{"compound": "Ag2GeTeS2", "space_group": "Imm2, no. 44", "method": "r²SCAN+rVV10", "K0 [GPa]": 56}
{"compound": "TaCo3Ga2", "space_group": "P-3m1, no. 164", "method": "PBEsol", "K0 [GPa]": 214}
{"compound": "Ba4Se3Br", "space_group": "I4/mmm", "method": "r²SCAN+rVV10", "K0 [GPa]": 40}
{"compound": "HoAsO4 (holmium orthoarsenate)", "space_group": "I4_1/amd, no. 141", "method": "r2SCAN", "K0 [GPa]": 148}
{"compound": "SmAg3Se3", "space_group": "R-3, no. 148", "method": "r2SCAN", "K0 [GPa]": 46}
{"compound": "Ti3Se4", "space_group": "C2/m", "method": "r2SCAN", "K0 [GPa]": 68}
{"compound": "SmCuAl", "space_group": "P-62m", "method": "PBEsol", "K0 [GPa]": 84}
{"compound": "Ti3GeO8", "space_group": "Amm2, no. 38", "method": "r2SCAN", "K0 [GPa]": 220}
{"compound": "ScMn2SiC", "space_group": "Cmcm, no. 63", "method": "r2SCAN", "K0 [GPa]": 156}
{"compound": "rock-salt magnesium selenide", "space_group": "Fm-3m, no. 225", "measured": "bulk modulus 62.8 GPa (powder, energy-dispersive X-ray diffraction under pressure)", "method": "r²SCAN+rVV10", "K0 [GPa]": 68}
{"compound": "rhombohedral molybdenum diboride", "measured": "bulk modulus 296 GPa (powder, synchrotron XRD in diamond anvil cell)", "method": "r²SCAN+rVV10", "K0 [GPa]": 315}
{"compound": "CaNiF6", "space_group": "R-3, no. 148", "method": "r²SCAN+U+rVV10", "K0 [GPa]": 38}
{"compound": "Pr2Tb3Ga4", "space_group": "Pnma, no. 62", "method": "r²SCAN+rVV10", "K0 [GPa]": 64}
{"compound": "Sc5Hf5Ge6", "space_group": "Amm2, no. 38", "method": "r2SCAN", "K0 [GPa]": 117}
{"compound": "CuAlCl4", "space_group": "P-42c", "method": "r2SCAN", "K0 [GPa]": 15}
{"compound": "BaPd2In3", "space_group": "Cmcm", "method": "r2SCAN", "K0 [GPa]": 66}
{"compound": "HfAu", "space_group": "P4/nmm, no. 129", "method": "r2SCAN", "K0 [GPa]": 153}
{"compound": "ScZr4N4", "space_group": "I4/m, no. 87", "method": "r2SCAN", "K0 [GPa]": 204}
{"compound": "MoO2Br2 (molybdenum dibromide dioxide)", "space_group": "Cc, no. 9", "method": "r²SCAN+D4", "K0 [GPa]": 25}
{"compound": "cubic Laves phase GdRh2", "method": "r2SCAN", "K0 [GPa]": 163}
{"compound": "Mo4Ni3", "space_group": "P6/mmm, no. 191", "method": "r2SCAN", "K0 [GPa]": 258}
{"compound": "Cs2SnSb2S6", "space_group": "P-3, no. 147", "method": "r²SCAN+rVV10", "K0 [GPa]": 31}
{"compound": "SrAg2GeS4", "space_group": "I222, no. 23", "method": "r²SCAN+rVV10", "K0 [GPa]": 53}
{"compound": "NiZn3", "space_group": "I4/mmm, no. 139", "method": "r2SCAN", "K0 [GPa]": 134}
{"compound": "RhSi", "space_group": "Pnma", "method": "r2SCAN", "K0 [GPa]": 212}
{"compound": "AgCu2PS4", "space_group": "I-42m", "method": "r2SCAN", "K0 [GPa]": 78}
{"compound": "Zn2Mn2Nb2O9", "space_group": "P-3c1, no. 165", "method": "r2SCAN", "K0 [GPa]": 151}
{"compound": "Y4Ni2InB6", "space_group": "R-3m, no. 166", "method": "r2SCAN", "K0 [GPa]": 112}
{"compound": "Y4Ti3O12", "space_group": "P1, no. 1", "method": "r2SCAN", "K0 [GPa]": 150}
{"compound": "Sr3Ge6O9N4", "space_group": "P3", "method": "r2SCAN", "K0 [GPa]": 72}
{"compound": "La4Al3O10", "space_group": "I4/mmm, no. 139", "method": "r2SCAN", "K0 [GPa]": 195}
{"compound": "VSiO3", "space_group": "C2/c, no. 15", "method": "r2SCAN", "K0 [GPa]": 151}